First-principles data

HSE run on Sc₂RuCo (110) [Fm-3m], 4.4 Å thick film (remark: doubtful: it includes the strain energy of another functional's geometry) finished: E_surf = 1.53 J/m2
r2SCAN+D3(BJ) run on Hf₃TiSe₈ [P2/m], free-standing 2D crystal, 1 layer thick finished: VBM depth below vacuum = 5.74 eV
GGA-PBEsol run on SrGe₃ [I4/mmm], substitutional silicon on the germanium site (site 2 of 2), 1 out of 24 finished: average DOS within approximately ±0.4 eV of the Fermi level = 0.404 states/eV per atom
LDA run on KNa₂P (100) [Pmmn], 4.9 Å thick film finished: VBM depth below vacuum = 2.76 eV
r²SCAN run on Hf₄NbC₅ [C2/m], neutral vacant hafnium site (site 1 of 2), supercell size: 30 atoms finished: mean radial displacement of the defect's first coordination shell (positive outward) = 0.124 angstrom, largest displacement of a host atom = 0.128 angstrom
mBEEF run on Ir2InO6 [P-31m] finished: average DOS within approximately ±0.4 eV of the Fermi level = 0.558 states/eV per atom, spin polarization near E_F = -25.65 %, largest local magnetic moment (spin contribution) = 0.870 μ_B
rVV10 run on Al₃As₂Sb (010) [Pmn2₁], 12.4 Å thick film (remark: doubtful: it includes the strain energy of another functional's geometry) finished: E_surf = 0.69 J/m2
HISS run on Cs₂ZnPo₂ [C2/c] finished: calculated largest energy gap near the Fermi level = 2.326 eV, calculated energy gap between occupied and unoccupied states = 2.326 eV
HISS+SOC run on CdSnZn₂Te₄ (100) [I-4], 16.3 Å thick film finished: calculated band gap E_g = 1.51 eV
r²SCAN run on ScVCr₂O₆ [R3] finished: a = 5.073 angstrom, lattice constant c = 13.73 angstrom
r²SCAN run on CaLa2YIn8 [R3m] finished: density = 6.872 g/cm³, average nearest-neighbour interatomic distance = 3.203 angstrom, a = 6.098 angstrom, lattice constant c = 29.83 angstrom, mean Y–neighbor distance (16 nearest neighbors) = 3.604 angstrom, mean La–neighbor distance (16 nearest neighbors) = 3.614 angstrom
GGA-PBEsol run on Zr₃NbPd₂, (110)-oriented film, ~10 Å slab cut parallel to {110} of the cubic parent structure, with Ni occupying the outermost Pd sites finished: average nearest-neighbour interatomic distance = 2.656 angstrom, out-of-plane distance between the outermost atoms = 7.243 angstrom, distance from a substituent to the closest unsubstituted atom of the slab = 2.520 angstrom
r²SCAN run on γ-Si₃N₄ finished: ΔE_f = -1.12 eV/atom; vs observed: formation enthalpy = -776 kJ/mol (powder, oxide melt drop solution calorimetry)
r²SCAN run on Y₄Hf₂As₅P [Cm] finished: ΔE_f = -1.62 eV/atom
HSE run on KScSe₂, (11-20)-oriented film, film thickness ~14 Å, plane indexed on the ordered lattice, Rb replacing the outermost K atoms finished: calculated band gap E_g = 2.38 eV
r²SCAN run on AuCoS2 [R-3m], (10-10) surface, 5.7 Å film finished: work function φ = 5.24 eV
r2SCAN+SOC run on SrScPt₂In [I-4m2], neutral carbon interstitial, 25-atom supercell, referenced to the pure elements (remark: doubtful: it includes the strain energy of another functional's geometry) finished: defect formation energy = 1.63 eV
r²SCAN run on NbRhNi₈Al₂ [P4/mmm], substitutional platinum on the rhodium site, 1 out of 4 finished: a = 3.653 angstrom, lattice constant c = 10.48 angstrom, average distance from the dopant site to its 12 nearest neighbors = 2.622 angstrom, change in average atomic volume = 0.368 %
GGA-PBEsol run on AgCu2Al2 [P4/mbm], (100) surface, 3.6 Å film finished: E_surf = 1.24 J/m2
PET-OMAD-S (machine-learned potential) run on CaAuAl (10-10) [P-62m], 12.3 Å thick film finished: E_surf = 0.87 J/m2
MACE-MPA-0 (machine-learned potential) run on Ti₃NbZn₈ [P3m1], substitutional silver on the zinc site (site 1 of 4), 1 out of 24 finished: ΔE_sub = 0.83 eV
PBEsol+DMFT run on WCo5 [P-62m] finished: largest lasting magnetic moment of any d shell in the paramagnetic regime = 0.351 μ_B, largest instantaneous d-shell magnetic moment = 1.501 μ_B
rev-vdW-DF2 run on TaPd₂Cu (110) [P4/mmm], 10.0 Å thick film (remark: doubtful: it includes the strain energy of another functional's geometry) finished: E_surf = 2.17 J/m2
r²SCAN run on Hf4NbC2N3 [Cm] finished: average DOS within approximately ±0.2 eV of the Fermi level = 0.272 states/eV per atom
r²SCAN run on Ti₃WAl₂ [P4/mmm], substitutional rhenium on the tungsten site, 1 out of 4 finished: ΔE_sub = -0.89 eV
PBEsol+DMFT run on MnRuCoGa [F-43m], (110) surface, 6.1 Å film finished: largest lasting magnetic moment of any d shell in the paramagnetic regime = 3.665 μ_B, largest instantaneous d-shell magnetic moment = 3.811 μ_B
HSE run on Ba2Ga7Sn [P-4m2] (remark: doubtful) finished: average DOS within approximately ±0.4 eV of the Fermi level = 0.256 states/eV per atom
MACE-MPA-0 (machine-learned potential) run on Sr₂AgBi [Fm-3m] finished: Hill shear modulus = 13.74 GPa, polycrystalline Young's modulus (Hill) = 34.64 GPa, C11 = 47.58 GPa, C12 = 12.38 GPa, C44 = 11.63 GPa, Poisson's ratio ν_H in the Hill approximation = 0.261
MACE-MPA-0 (machine-learned potential) run on CoCuAl5 [R3m] finished: C44 = 38.23 GPa, Poisson's ratio ν_H in the Hill approximation = 0.334, longitudinal sound velocity v_l (polycrystalline) = 5.843 km s⁻¹, speed of sound (shear waves, polycrystal) = 2.921 km s⁻¹, Θ_D (elastic) = 401.0 K
HISS run on Fe₂CoAl₄ [I4/mmm], neutral vacant iron site, supercell size: 28 atoms (remark: doubtful: the average over energy may be far from the value at the Fermi level itself, and can even change the other way) finished: average DOS within approximately ±0.4 eV of the Fermi level = 0.262 states/eV per atom
rev-vdW-DF2 run on Ac₂SiBr₂ [P-3m1], free-standing 2D crystal, 1 layer thick finished: conduction band minimum below the vacuum level = 4.32 eV
LDA run on Sr₂SnO₄ [P4₂/ncm], substitutional arsenic on the tin site, 1 out of 4 (remark: doubtful) finished: M_tot per cell = 0.102 μ_B, largest local magnetic moment (spin contribution) = 0.020 μ_B